DFT results

According to r²SCAN, SrAgIn2 (Cmcm) has a volume of 26.0 Å³/atom. At the r²SCAN level, Y₃AlSi₃ (No. 63) shows a volume of 20.8 Å³/atom. At the r²SCAN level, Rb₄RhO₄ (No. 87) shows a volume of 20.9 Å³/atom. At the r²SCAN level, Mg8RhBi2 (C2/m) shows a volume of 23.0 Å³/atom. According to r2SCAN+rVV10, C₁₀H₁₂O₄N₂ (No. 2) has a volume of 8.5 Å³/atom. In experiments on it, the volume is 9.23 Å³/atom (294 K, diffraction). According to r²SCAN, La₂CrB₁₀ (No. 55) has a volume of 10.8 Å³/atom. At the r2SCAN+rVV10 level, C8H10MnN4O6 (P21/c) shows a volume of 9.1 Å³/atom. At the r²SCAN level, ScCoRu2C (P4/mmm) shows a volume of 12.6 Å³/atom. According to r²SCAN, Zr₂TaRh (No. 123) has a volume of 18.9 Å³/atom. At the r2SCAN+rVV10 level, C₈H₇NO₃S (No. 11) shows a volume of 10.1 Å³/atom. In experiments on it, the volume is 10.72 Å³/atom (173 K, diffraction). At the r2SCAN+rVV10 level, LiInBr₄ (No. 112) shows a volume of 31.2 Å³/atom. According to r2SCAN+rVV10, Cs₃Au₂I₇ (No. 139) has a volume of 41.1 Å³/atom. According to r²SCAN, Ti₈Si₂Sb (No. 12) has a volume of 16.7 Å³/atom. At the r2SCAN+rVV10 level, C₁₈H₁₄N₄O₂ (No. 2) shows a volume of 9.1 Å³/atom. In the lab, it shows a volume of 9.73 Å³/atom (298 K, diffraction). At the r²SCAN level, BaMg₂Pd (No. 63) shows a volume of 27.4 Å³/atom. At the r²SCAN level, LaAg₄Ga (No. 216) shows a volume of 20.5 Å³/atom. According to r²SCAN, AgSnGe2Se4 (Fmm2) has a volume of 23.1 Å³/atom. According to r2SCAN+rVV10, C2H2Cl4 (P212121) has a volume of 17.4 Å³/atom. In the lab, it shows a volume of 18.68 Å³/atom (215 K, diffraction). According to r²SCAN, Y4Ag3Al (Pmm2) has a volume of 24.7 Å³/atom. At the r²SCAN level, Ca₃Rh₉Sn₃Si₂ (No. 189) shows a volume of 16.9 Å³/atom. According to r2SCAN+U, La₄MgTi₃O₁₂ (No. 2) has a volume of 12.4 Å³/atom. According to r²SCAN, SrMg9Pt2 (I41/amd) has a volume of 21.9 Å³/atom. According to r2SCAN+rVV10, 2H-VSe2 (P63/mmc) has a volume of 20.5 Å³/atom. At the r²SCAN level, Li₂CuMgF₆ (No. 1) shows a volume of 10.1 Å³/atom.